formula, space group, system, method, remark, result, observed
Ta₂Nb₆Co, No. 71, -, HSE06, -, volume 17.0 Å³/atom, -
(1 0 0) Ba₂Sr₃Pd surface, No. 71, 8.8 Å thick layer, PBEsol, -, density of states within about 0.2 eV of the Fermi level 1.101 states/eV per atom, -
CdZn₅Se₆, No. 8, -, WC, -, calculated widest gap near the Fermi level 1.169 eV; calculated gap between filled and empty levels 1.169 eV, "CdZn5Se6 (alloy, F-43m): band gap = 2.43 eV (295 K, free-exciton photoluminescence)"
Hf4BiAsP2, P-6m2, "Ti substituting for Hf (3-fold site), 1 in 16", PET-OMat-S (machine-learned potential), -, substitution energy 0.07 eV, -
(1 1 0) RhPSe surface, No. 198, 8.2 Å thick layer, r2SCAN, -, electron affinity 4.62 eV, -
(1 1 0) Au₇Ag₂In₂ surface, No. 12, 18.6 Å thick layer, r2SCAN, -, work function 4.45 eV, -
Mg₂Pd₄Sn₃, -, "(001) surface slab, film thickness ca. 9 Å, {0001} surface in the underlying hexagonal setting, Si substitution at the outermost Sn positions", optB88-vdW, -, work function 5.06 eV, -
FeCoNi₃, No. 160, -, PBEsol, -, transverse speed of sound in a polycrystal 3.415 km/s; elastic Debye temperature 517.5 K, -
(0 1 0) Nb₂TiC₃ surface, No. 12, 4.7 Å thick layer, HSE06, doubtful: it includes the strain energy of another functional's geometry, surface energy 3.67 J/m2, -
InSb₅Te₉, No. 157, -, PBEsol+D3(BJ), doubtful: it includes the strain energy of another functional's geometry, energy of mixing from Sb2Te3 and In2Te3 in the P-3m1 structure -7.579 meV/atom, -
IrRh4, -, "(110) film, about 8 Å thick ({210} on the underlying cubic axes), with Cu for the outermost Rh", HSE12s, -, calculated band gap 0.00 eV, -
SrFeRhAs₂, No. 119, -, PBEsol+DMFT, -, largest lasting moment of a d shell in the paramagnet 0.462 μB; largest instantaneous moment of a d shell 1.869 μB, -